Calculated properties

Formula	Symmetry	Case	Functional	Remark	Result	measured
TiTaNi$_2$Al$_4$	Pmm2	-	SevenNet-0 (machine-learned potential)	doubtful: it relaxed to a cell whose proportions differ from the given one's by over 8%	volume per atom 14.5 Å³/atom	-
Gd2AuSn4	P-4m2	-1.2% uniaxial strain along [100]	SevenNet-l3i5 (machine-learned potential)	-	volume per atom 27.1 Å³/atom	-
SnSeS	-	free-standing 2D crystal	HSE06@PBE	doubtful	ionization potential (IP) 6.91 eV	-
FeTiO$_3$	R3c	-	PET-OMat-S (machine-learned potential)	-	volume per atom 10.9 Å³/atom	FeTiO3 (R-3): volume = 10.53 Å³/atom (diffraction)